compound  symmetry  functional  remark  result  experiment
Cs2HgSe8Sn3  P212121  MS2  -  volume 35.4 Å³/atom  volume = 33.20 Å³/atom (293 K, diffraction)
tetragonal sodium borohydride  P42/nmc  DFT-PBE  -  unit-cell parameter a 4.360 angstrom; c-axis lattice parameter 5.892 angstrom  a = 4.332 Å (low-temperature tetragonal, below 190 K, X-ray diffraction)
O18Se5Sr2V3  Pnma  DFT-HSE06  -  unit-cell parameter a 17.089 angstrom; b lattice parameter 10.682 angstrom; c-axis lattice parameter 9.097 angstrom  a = 16.921, b = 10.644, c = 9.059 Å (293 K, diffraction, on the paper's own axes)
terbium iron garnet (Tb3Fe5O12)  Ia-3d  DFT-r2SCAN  -  isotropic modulus of rigidity 76.4 GPa; orientation-averaged Poisson's ratio 0.301; c11 271 GPa; c12 115 GPa; c13 115 GPa; c33 271 GPa  -
half-Heusler MnNiSb  F-43m  DFT-PBEsol  -  volume 16.4 Å³/atom  volume = 17.23 Å³/atom (diffraction)
BaFe12O19  P63/mmc  RPBE  the highest polar mode's  long-wavelength transverse optical (TO) phonon frequency 570 cm^-1  -
alpha-scandium  -  DFT-PBEsol  -  bulk elastic modulus 58 GPa  bulk modulus = 54.6 GPa (298 K)
rutile magnesium fluoride  P42/mnm  DFT-PBE  the highest polar mode's  long-wavelength transverse optical (TO) phonon frequency 422 cm^-1  -